| Formula | Space group | Case | Theory | Result | measured |
|---|---|---|---|---|---|
| Nb2MgO6 | P4_2/mnm | NSP calculation | r²SCAN | atomic volume 11.4 Å³/atom | Nb2MgO6 (Pbcn): volume = 11.31 Å³/atom (diffraction) |
| NbNaO3 | Cmcm | - | r²SCAN | heat of formation -2.67 eV atom⁻¹ | NbNaO3 (rhombic, Pbcm): formation enthalpy = -1325 kJ/mol (298 K) |
| WSnCoO6 | P4_2nm | - | r²SCAN+U+rVV10 | mass density 7.45 g/cm^3; energy above the lowest-energy combination of other phases 63 meV atom⁻¹ | - |
| Bi3Mg6As | Ia-3 | - | r²SCAN | atomic volume 29.2 Å³/atom | - |
| Mn4Ti4N | R-3m | - | r²SCAN | net magnetic moment μ 0.14 μB per atom | - |
| AuGaSiF6 | P3 | - | r²SCAN | heat of formation -2.69 eV atom⁻¹ | - |
| ordered In0.5Al0.5BO3 | C2 | - | r²SCAN | heat of formation -2.56 eV atom⁻¹ | - |
| MnFr4Cl6 | P4/m | - | r²SCAN+U+rVV10 | mass density 5.29 g/cm^3; energy above the lowest-energy combination of other phases 31 meV atom⁻¹ | - |